DFT results

Crystal; Symmetry; System; Theory; Volume per atom [A^3/atom]; lab value
rutile-type RuO2; -; (001) in-plane biaxial strain of -1%; GFN1-xTB (tight binding); 10.4; unstrained RuO2 (P42/mnm): volume 10.45 Å³/atom (diffraction)
MnPt7Si2; I4/mmm; -; SCAN; 14.8; -
MgCo2; Fd-3m; parallel (FM) spin order; r²SCAN; 13.4; -
NiPdIn2; Pmm2; (001) in-plane biaxial strain of -1%; GGA-PBEsol; 15.9; -
MnAu5Ag2; I4/mmm; -; LDA; 16.0; -
ordered Sn0.5Si2.5C; Pmm2; -; vdW-DF-cx; 14.9; -
AgCu5; P2/m; -; MACE-MPA-0 (machine-learned potential); 13.1; -
Mg2SnO4; C2/m; under uniaxial strain of +1.5% in the [100] direction; rigid-ion Morse (force field); 11.7; -
RuSn2; P4/mmm; -; GGA-PBEsol; 20.2; RuSn2 (I4/mcm): volume 19.37 Å³/atom (diffraction)
AgAuCdSiSe4; I-4; -; PBE0; 25.5; -
SrCaMg4O6; C2/m; +1.5% biaxial strain in the (001) plane; HSE; 12.1; -
Sr4Mg4SnPb3; Pm; -; r²SCAN; 30.3; -
MAX-phase Nb2GaC; -; under uniaxial strain of +1% in the [0001] direction; HSE; 14.3; -
RhAgIr6; P4/mmm; -; HSE12s; 14.1; -
TiTa2WS8; P2/m; -; LDA; 17.4; -
C8H8OS2; P-1; (001) in-plane biaxial strain of +1.5%; r²SCAN+D3(BJ)-ATM; 10.6; unstrained C8H8OS2 (P-1): volume 10.56 Å³/atom (123 K, diffraction)